Calculations on Sr3SnTe4 (space group Pm-3m, No. 221) with PET-OMAD-S (machine-learned potential) yield a Debye characteristic temperature from elastic data of 201.4 K.
With PBEsol, we obtain for wurtzite CdSe (space group P63mc, No. 186) (under 4 GPa) a Debye characteristic temperature from elastic data of 157.3 K. Measurements on CdSe (P63mc) at ambient pressure find a Debye temperature of 181 K.
With PBEsol, we obtain for D022 TiAl3 a Debye characteristic temperature from elastic data of 679.8 K. Experimentally, TiAl3 (I4/mmm) has a Debye temperature of 681 K (single crystal, 295 K, from elastic constants, ultrasonic velocities).
With PBEsol, we obtain for ordered PbTe0.75Se0.25 (space group Pm-3m, No. 221) a Debye characteristic temperature from elastic data of 188.8 K.
With LDA, we obtain for Sn2GeSi (space group P-4m2) a Debye characteristic temperature from elastic data of 308.1 K.
With PBEsol, we obtain for ordered K0.75Na0.25H (space group Pm-3m, No. 221) a Debye characteristic temperature from elastic data of 348.5 K.
With PBEsol, we obtain for ordered Ta0.5Nb0.5Ru (space group P4/mmm, No. 123) a Debye characteristic temperature from elastic data of 353.4 K.
Calculations on PtCuAl (space group P3m1, No. 156) with PBEsol yield a Debye characteristic temperature from elastic data of 316.5 K.